First-principles data

Formula & Space group & System & Method & Remark & Result & expt. \\
\hline
CsTmZnSe$_{3}$ & #63 & Tm-on-Cs antisite, in the growth limit that most favours this defect & r2SCAN+rVV10 with HSE06 band edges & further charges may be stable & formation energy with Fermi level in mid gap 2.66 eV & - \\
(110)-oriented SnVO$_{4}$ surface & #65 & terminated by O over V, from the bulk band edges & DFT-HSE06 & - & ionization energy 7.98 eV & - \\
GaVO$_{4}$ (gallium orthovanadate) & #63 & F-for-O substitution, Wyckoff position 8f (0, 0.24, 0.03) & r2SCAN with HSE06 band edges & further charges may be stable & zero phonon line (hole capture at charge 0) 3.01 eV; relaxation energy (hole capture at charge 0) 1.04 eV; mean phonon energy (hole capture at charge 0) 79 meV; lower bound on the Huang Rhys factor (hole capture at charge 0) 13.1; classical barrier to nonradiative capture (hole capture at charge 0) 0.94 eV; emission peak if radiative (hole capture at charge 0) 1.98 eV & - \\
AgMg$_{2}$InSe$_{4}$ & #121 & vacancy on the Mg sublattice, in the growth limit that most favours this defect & r2SCAN+rVV10 with HSE06 band edges & further charges may be stable & formation energy with Fermi level in mid gap 1.57 eV & - \\
CuNb2Te4 & P3m1 & - & r2SCAN+rVV10 & - & exfoliation energy 25.6 meV/Å²; exfoliation energy 45 meV/atom; exfoliation energy from a better stacking 26.8 meV/Å²; layer states at Fermi level 0.48 per eV per atom; layer step in vacuum level 0.18 eV & - \\
MgGa$_{2}$SiAs$_{4}$ & #121 & vacancy on the Ga sublattice & r2SCAN with HSE06 band edges & further charges may be stable & emission width at 300 K (hole capture at charge 0) 0.37 eV & - \\
half-Heusler ScNiBi & - & Sn-for-Bi substitution & DFT-HSE06 & - & transition level above valence band (0/-1) 0.01 eV; transition level below conduction band (0/-1) 0.25 eV & - \\
(21$\bar{3}$0)-oriented wurtzite beryllium telluride surface & - & terminated by BeTe over BeTe & DFT-r2SCAN & - & empty surface states below conduction bottom 0.17 eV; tensile surface stress averaged over directions 0.1 N/m & - \\
La$_{3}$CuGeS$_{7}$ & #173 & N-for-S substitution, Wyckoff position 6c at (0.11, 0.59, 0.73), growth conditions giving the defect its lowest formation energy & r2SCAN with HSE06 band edges & further charges may be stable & formation energy with Fermi level at valence band top (charge 0) 2.98 eV; formation energy with Fermi level at valence band top (charge -1) 3.59 eV & - \\
ordered MoSe$_{1.5}$S$_{0.5}$ & #156 & vacancy on the S sublattice & DFT-HSE06 & - & transition level above valence band (0/-1) 0.78 eV; transition level below conduction band (0/-1) 0.44 eV & - \\
(Y$_{x}$Bi$_{1-x}$)$_{2}$Ir$_{2}$O$_{7}$ (x = 0.75) & #227 & random alloy & DFT-r2SCAN & - & volume 12.1 Å³/atom & - \\
Ba$_{6}$Sr$_{2}$Mg & #12 & neutral vacancy on the Ba sublattice, Wyckoff position 4i (0.28, 0, 0.18), Ba-rich limit & DFT-r2SCAN & - & formation energy 1.65 eV & - \\
(010)-oriented C$_{12}$H$_{8}$Br$_{2}$FeN$_{4}$ surface & #58 & terminated by N over H, from the bulk band edges & r2SCAN+rVV10 & - & ionization energy 5.46 eV & - \\
Be2SeS & I-42d & interstitial H & r2SCAN with HSE06 band edges & - & transition level above valence band (+1/-1) 1.90 eV; transition level below conduction band (+1/-1) 1.80 eV & - \\
Pd$_{16}$S$_{7}$ & #217 & neutral vacancy on the S sublattice, Wyckoff position 6b (0, 0.5, 0.5), in the S-rich limit & DFT-r2SCAN & - & unrelaxed formation energy 2.91 eV; change of net moment 0.0 μB & - \\
PdSn$_{4}$ & #68 & - & DFT-r2SCAN & - & formation energy -0.15 eV/atom & formation enthalpy -135 kJ/mol \\